Calculated properties

Compound & Symmetry & Case & Theory & Remark & Result & lab value \\
\hline
wurtzite CdS & - & - & GGA-PBE & - & volume 26.1 Å³ per atom & volume 25.12 Å³/atom (diffraction) \\
TiRuIr2O8 & No. 35 & uniaxial strain ∥ [010]: +1.6%, transverse dimensions constant & GGA-PBEsol & - & calculated band gap 0.00 eV & - \\
Li3PS2Se2 & No. 42 & - & LDA & doubtful: it relaxed to a cell whose proportions differ from the given one's by over 8% & volume 18.0 Å³ per atom & - \\
PbMg3S2Se2 & No. 35 & fixed CdMg3S2Se2 cell & r²SCAN+D3(BJ) & - & calculated smallest direct gap 2.015 eV & - \\
Sn4ZnSe5 & No. 139 & - & LAK & doubtful: it includes the strain energy of another functional's geometry & formation energy -0.34 eV per atom & - \\
W2CoNi & No. 47 & - & SevenNet-l3i5 (machine-learned potential) & without LO-TO splitting & highest zone-center phonon frequency 244 cm⁻¹ & - \\
ordered Ta0.5Nb0.5Co2 & No. 166 & uniaxial strain ∥ [1-100]: -1% & GGA-PBEsol & - & lattice constant c 23.05 Å; density 11.63 g/cm³; mean distance to the nearest neighbour 2.463 Å; shortest distance from Ta to its first shell of neighbours 2.720 Å; longest distance from Ta to its first shell of neighbours 2.886 Å; mean transverse strain 0.280 % & - \\
GaCoO3 & No. 221 & - & revPBE & - & density of states within about 0.2 eV of the Fermi level 0.717 states/eV per atom; spin polarisation near the Fermi level -60.93 % & - \\